PBE+D3(BJ) run on trigonal SiC (space group No. 156), under biaxial strain of -1.5% in the (0001) plane finished: calculated minimum vertical band gap = 2.319 eV [measured: unstrained SiC (cubic, F-43m): smallest direct gap 6.0 eV (300 K)]
PBE+D3 run on tetragonal Al₂PSb (space group No. 115), at a pressure of 2 GPa finished: calculated minimum vertical band gap = 0.599 eV
LDA run on tetragonal PbTiO₃ (space group No. 99) finished: calculated minimum vertical band gap = 2.161 eV
BLYP run on trigonal SrMg₂Sb₂ (space group No. 164) finished: calculated minimum vertical band gap = 1.514 eV
HSE06@PBE run on perovskite KTaO₃, under biaxial strain of -3.6% in the (001) plane finished: calculated minimum vertical band gap = 4.558 eV [measured: unstrained KTaO3 (Pm-3m): smallest direct gap 4.35 eV (single crystal, spectroscopic ellipsometry)]
RPBE run on zinc-blende CdTe (space group F-43m), +2% biaxial strain in the (001) plane, other dimensions held finished: calculated minimum vertical band gap = 0.739 eV [measured: unstrained CdTe (cubic, F-43m): band gap 1.45 eV]
HSE06@PBE run on HgMgS2 (space group P3m1) finished: calculated minimum vertical band gap = 1.750 eV
GW (G0W0@PBEsol) run on HfNiGe (space group F-43m), -3.6% biaxial strain in the (001) plane finished: calculated minimum vertical band gap = 1.692 eV
GW (G0W0@PBE) run on CuAu-ordered InGaP₂ (space group No. 115), +2% biaxial (001) strain at constant perpendicular cell length finished: calculated minimum vertical band gap = 1.349 eV [measured: unstrained InGaP2 (alloy, F-43m): band gap 1.9 eV (295 K)]
WC run on ilmenite CdTiO3 (space group R-3) finished: calculated minimum vertical band gap = 3.087 eV [measured: CdTiO3 (R-3): band gap 4.03 eV (film, 174.85 nm, UV-Vis transmission)]
HSE06@PBE run on tetragonal LiBGeO₄ (space group No. 82), under biaxial strain of -0.8% in the (001) plane finished: calculated minimum vertical band gap = 6.972 eV
HSE06 run on cubic RuSi (space group No. 198), in the unit cell of FeSi (remark: doubtful: the step to a band edge, which was taken from another method's bands, may not hold here) finished: calculated minimum vertical band gap = 0.507 eV
HSE06@PBE run on zinc blende BAs finished: calculated minimum vertical band gap = 4.098 eV [measured: smallest direct gap 4.12 eV (298 K, ellipsometry)]
mBJ run on zinc blende ZnTe finished: calculated minimum vertical band gap = 2.558 eV [measured: band gap 2.25 eV (cubic, 300 K)]
LDA run on Nowotny–Juza LiZnP finished: calculated minimum vertical band gap = 1.515 eV
HSE06 run on rhombohedral GaBAs₂ (space group No. 160), [0001] axis strained by +3%, remaining dimensions unchanged finished: calculated minimum vertical band gap = 0.929 eV
LAK run on trigonal SrGaGeH (space group No. 156) finished: calculated minimum vertical band gap = 0.998 eV
GW (G0W0@PBEsol) run on rutile ZnF₂ finished: calculated minimum vertical band gap = 7.128 eV [measured: band gap 7.0 eV]
LDA run on NaN3 (space group R-3m), at 7.5 GPa finished: calculated minimum vertical band gap = 3.992 eV
HSE06 run on hexagonal diamond Si, +1.5% [112̄0] uniaxial strain finished: calculated minimum vertical band gap = 1.518 eV [measured: unstrained Si (Fd-3m): smallest direct gap 3.4 eV (298 K, at Γ)]
GLLB-SC run on InAl3Sb4 (space group P-43m) finished: calculated minimum vertical band gap = 1.496 eV
HSE06@PBE run on cubic K₂SiF₆, at a pressure of 3 GPa finished: calculated minimum vertical band gap = 10.40 eV [measured: K2SiF6 (Fm-3m) at ambient pressure: optical gap 9.6 eV (powder, 7.3 K, exciton peak in synchrotron VUV luminescence excitation spectrum)]
HSE06 run on fluorite-type HgF₂ finished: calculated minimum vertical band gap = 2.876 eV
HSE06 run on AlB3N4 (space group P-43m), +2.25% shear strain between [110] and [001] finished: calculated minimum vertical band gap = 4.826 eV